Calculated properties

Formula, Symmetry, Case, experiment, Functional, Remark, Result
MgPoF6, R-3, -, -, DFT (PBEsol), -, calculated smallest direct gap 5.23 eV
BaMo2As2, No. 187, -, -, r2SCAN+rVV10, -, E_f -0.65 eV/atom
KHfSeS, No. 11, -, -, r2SCAN+rVV10, -, atomic volume 23.1 A^3/atom
Cs2K8U5O20, No. 12, -, -, r2SCAN+rVV10, without LO-TO splitting, ω_max(Γ) 765 cm^-1
Th3RuAl3Si2, P-62m, -, -, "phonons alone in r2SCAN, at 300 K", -, "electron λ_mfp (300 K, r2SCAN) 4.6 nm"
RbSb4O6Cl, P6/mmm, -, -, r2SCAN+rVV10, -, lowest optical phonon frequency at Γ -11 cm^-1; max. Gamma-point phonon frequency (incl. LO/TO splitting) 752 cm^-1
ZrIrBi, No. 216, -, -, DFT (r2SCAN), without LO-TO splitting, ω_max(Γ) 182 cm^-1
NaNbSe2, P63/mmc, -, volume 20.10 Å³/atom (diffraction), r2SCAN+rVV10, -, atomic volume 20.1 A^3/atom
Cu6AlSn, No. 25, -, -, DFT (r2SCAN), -, r2SCAN resistivity of a square wire of width 8 nm at 300 K 13.4 μΩ-cm
ThZrP2, No. 166, -, -, DFT (r2SCAN), -, atomic volume 21.7 A^3/atom
K2Pd3Bi3, No. 187, NM calculation, -, r2SCAN+rVV10, -, atomic volume 29.5 A^3/atom
Ho2CrO6, P21/m, -, -, DFT (r2SCAN), -, E_f -3.08 eV/atom
Nb5GaSn2, No. 140, -, -, "r2SCAN, from the optical spectrum", -, plasma frequency of the Drude term 2.93 eV
TiSb2O5, No. 44, -, -, r2SCAN+rVV10, -, density ρ 5.98 g/cm3; formation energy with respect to competing phases 121 meV atom⁻¹; cohesive energy per atom 5.15 eV/atom
TlAgTe, No. 216, -, -, DFT (r2SCAN), -, static relative permittivity 45.4
Ba4P2O, No. 107, -, -, r2SCAN+rVV10, -, E_f -1.71 eV/atom